Calculated properties

Formula & Space group & System & Theory & Remark & Result & measured \\
\hline
In$_2$Ag$_2$SSe$_3$ & C2, No. 5 & - & HSE06 & - & mean distance from In to its 4 nearest neighbours 2.573 Å & - \\
Pb$_2$Y & Cmcm, No. 63 & -0.75% biaxial strain in the (100) plane & PBEsol & without LO-TO splitting & highest zone-center phonon frequency 155 cm-1 & - \\
Cu$_2$SiS$_3$ & Imm2, No. 44 & - & MS1 & doubtful & hole mass (harmonic mean over directions) 1.228 m_e & - \\
PtSn$_2$NbS$_8$ & P2/m, No. 10 & - & PBEsol+DMFT & - & largest lasting moment of a d shell in the paramagnet 0.457 μB; largest instantaneous moment of a d shell 1.684 μB; mass enhancement of the quasiparticles 1.290 & - \\
Sn$_2$Ni$_2$ScLa & P$\bar{3}$m1, No. 164 & - & HSE06 & - & lowest optical phonon at the zone centre (negative if imaginary) 92.22 cm⁻¹ & - \\
PtCoO2 & R-3m & +2.4% biaxial strain in the (0001) plane & vdW-DF-cx & - & mean Fermi velocity 6.302 10⁵ m/s; energy relative to the unstrained cell 15.06 meV/atom; mean in-plane stress, positive in tension 9.802 GPa & - \\
rhombohedral Sb2Te3 & R-3m & +1.6% uniaxial strain along [1-100] & optB88-vdW & - & volume 33.7 Å³/atom & unstrained Sb2Te3 (R-3m): volume = 31.97 Å³/atom (302 K, diffraction) \\
Nb4Co & I4/m & - & SOGGA11 & - & density of states within about 0.2 eV of the Fermi level 0.935 states/eV per atom & - \\
NbBTe & R$\bar{3}$m, No. 166 & - & r2SCAN+D3(BJ)-ATM & - & volume 17.0 Å³/atom & - \\
Pd$_7$V & I4/mmm, No. 139 & +2% uniaxial strain along [110], other dimensions held & r2SCAN & - & lowest optical phonon at the zone centre (negative if imaginary) 82.50 cm⁻¹ & - \\
α-cristobalite SiO2 & P41212 & +2% biaxial strain in the (110) plane & non-SCC DFTB (tight binding) & - & volume 14.1 Å³/atom & unstrained SiO2 (P41212): volume = 14.27 Å³/atom (diffraction) \\
ScZrRu2 & I4/mmm & - & r2SCAN & - & density of states within about 0.4 eV of the Fermi level 0.465 states/eV per atom & - \\
ZnMgO$_2$ & C2/m, No. 12 & -3% uniaxial strain along [010], other dimensions held & r2SCAN & - & mean distance to the nearest neighbour 2.082 Å; shortest distance from Mg to its first shell of neighbours 2.067 Å; longest distance from Mg to its first shell of neighbours 2.110 Å & - \\
CdMgLi$_2$ & Fm$\bar{3}$m, No. 225 & on the lattice of Li2MgIn & r2SCAN & - & electron-phonon coupling constant λ 0.412; electrons' mean free path at 300 K 12.62 nm & - \\
TaAlPb$_2$O$_6$ & Fm$\bar{3}$m, No. 225 & -3% biaxial strain in the (001) plane, other dimensions held & SevenNet-l3i5 (machine-learned potential) & - & energy relative to the unstrained cell 30.81 meV/atom; mean in-plane stress, positive in tension -14.45 GPa & - \\
CaHOBr & P6$_3$mc, No. 186 & - & LDA & - & computed smallest direct gap 4.498 eV & - \\
La$_3$As$_2$Bi & P$\bar{3}$m1, No. 164 & - & r2SCAN & - & formation energy -1.65 eV/atom & - \\
LaBaTe$_2$ & C2/m, No. 12 & - & r2SCAN+SOC & - & density of states within about 0.4 eV of the Fermi level 0.546 states/eV per atom & - \\
Zn$_3$CdSeS$_2$Te & Cm, No. 8 & - & optB86b-vdW & doubtful: the gap is so narrow that the bands may be inverted & hole mass (harmonic mean over directions) 0.238 m_e & - \\
AlGaSrTeSe$_3$ & Aem2, No. 39 & - & PET-OMAD-S (machine-learned potential) & - & bulk modulus 30 GPa & - \\
BaLaPd2Sb2 & P-3m1 & - & PET-MAD-S 1.6 (machine-learned potential) & without LO-TO splitting & highest zone-center phonon frequency 172 cm-1 & - \\
AuGaSTe & Cc & - & OFR2 & - & hole mass (harmonic mean over directions) 0.512 m_e & - \\
Cu$_3$Co$_4$Ti & I4/mmm, No. 139 & on the lattice of TiCo4Al3 & r2SCAN & doubtful & net magnetic moment 0.60 μB/atom & - \\
Mg$_2$Be$_2$Se$_3$Te & R3m, No. 160 & - & r2SCAN & - & lattice constant a 3.990 Å; lattice constant c 40.31 Å; density 3.865 g/cm³; mean distance to the nearest neighbour 2.374 Å; shortest distance from Te to its first shell of neighbours 2.671 Å; longest distance from Te to its first shell of neighbours 2.744 Å & - \\
Ca$_4$Sr$_2$TeSe$_2$S$_3$ & C2, No. 5 & - & rev-vdW-DF2 & doubtful: it includes the strain energy of another functional's geometry & energy of mixing from Sr2Ca4TeSe5 and Sr2Ca4TeS5 in the C2 structure 6.118 meV/atom & - \\
Zn$_2$CuNiPd$_2$Ti$_2$ & P$\bar{4}$m2, No. 115 & - & LDA & - & density of states within about 0.2 eV of the Fermi level 0.792 states/eV per atom & - \\
AlAsO4 & P3121 & +1.5% biaxial strain in the (0001) plane & r2SCAN & without LO-TO splitting & highest zone-center phonon frequency 1026 cm-1 & - \\
Al$_3$Ga$_2$P$_4$As & Imm2, No. 44 & -2.4% biaxial strain in the (010) plane & r2SCAN & without LO-TO splitting & highest zone-center phonon frequency 480 cm-1 & - \\
CsCaCO3F & P-6m2 & on the lattice of CsPbCO3F & PBEsol & - & lowest optical phonon at the zone centre (negative if imaginary) -148.8 cm⁻¹; mean electronic relative permittivity 2.563; long-wavelength refractive index (mean over directions) 1.601; birefringence (extraordinary less ordinary index) -0.119 & - \\
AlGaCu$_2$S$_4$ & I$\bar{4}$2m, No. 121 & - & PBEsol & without LO-TO splitting & highest zone-center phonon frequency 442 cm-1 & - \\
Sc$_2$CS & R3m, No. 160 & +2% biaxial strain in the (0001) plane, other dimensions held & r2SCAN & - & lowest optical phonon at the zone centre (negative if imaginary) 194.2 cm⁻¹ & - \\
AlInCu$_2$SeS$_3$ & P1, No. 1 & - & r2SCAN & - & volume 20.5 Å³/atom & - \\